Calculated properties

Task: estimate the r²SCAN result for Ca$_3$Mn$_2$FeGe$_3$ (space group Pmmn, no. 59).
Answer: net magnetization 0.00 μ_B/atom

As measured, NaHSO4·H2O (Cc) has a formation enthalpy of -1420 kJ/mol for NaHSO4(H2O) (monoclinic, 298 K).
Q: What does r2SCAN+rVV10 give for NaHSO$_4$·H$_2$O (space group Cc, no. 9)?
A: The formation energy is -1.48 eV atom⁻¹.

Q: What does r²SCAN give for RbNaSiF6 (space group F-43m)?
A: The net magnetization is 0.00 μ_B/atom.

Q: What does r²SCAN give for YNi$_2$In (space group Pmma, no. 51)?
A: The mass per unit volume is 7.56 g/cm3, the energy relative to the most stable decomposition products is -12 meV atom⁻¹, the cohesive energy is 4.42 eV atom⁻¹ and the electronic density of states at the Fermi level N(E$_F$) is 0.69 per eV per atom.

Q: What does r²SCAN give for LiMn$_6$Bi$_6$ (space group P$\bar{6}$2m, no. 189)?
A: The mass per unit volume is 8.76 g/cm3, the energy relative to the most stable decomposition products is 45 meV atom⁻¹, the cohesive energy is 2.73 eV atom⁻¹ and the electronic density of states at the Fermi level N(E$_F$) is 0.40 per eV per atom.

Task: estimate the r²SCAN result for V$_2$O$_2$N (space group C2/c, no. 15).
Answer: net magnetization 0.60 μ_B/atom

Task: estimate the r2SCAN+D4 result for C4O2S4 (space group P21/c).
Answer: theoretical direct gap E$_g$^dir 1.69 eV

Q: What does r²SCAN give for Ti2NbAl (space group Fm-3m)?
A: The V/N is 16.7 Å³/atom.

When Na3SbS4 (P-421c) is measured, the volume is 23.39 Å³/atom (diffraction).
Q: What does HSE06 give for tetragonal Na$_3$SbS$_4$?
A: The V/N is 23.7 Å³/atom.

Task: estimate the r2SCAN+U result for Zn$_2$Cr$_3$O$_8$ (space group R$\bar{3}$m, no. 166).
Answer: V/N 10.6 Å³/atom

Measurements on Rb2GeF6 (P63mc) find a volume of 16.35 Å³/atom (diffraction).
Task: estimate the r²SCAN result for cubic Rb$_2$GeF$_6$.
Answer: V/N 17.1 Å³/atom

Q: What does r²SCAN give for ScNi$_4$B$_2$ (space group Cmmm, no. 65)?
A: The formation energy is -0.48 eV atom⁻¹.

Q: What does r²SCAN give for Cu$_4$AsTe$_3$ (space group Pmm2, no. 25)?
A: The V/N is 22.2 Å³/atom.

Q: What does r²SCAN give for MnAs8Te (space group Cmc21)?
A: The formation energy is -0.09 eV atom⁻¹.

Q: What does r²SCAN give for AgZnVO$_4$ (space group Pc, no. 7)?
A: The theoretical direct gap E$_g$^dir is 2.60 eV.

Task: estimate the r2SCAN+rVV10 result for Cr$_2$S$_2$Cl (space group Pnma, no. 62).
Answer: net magnetization 1.40 μ_B/atom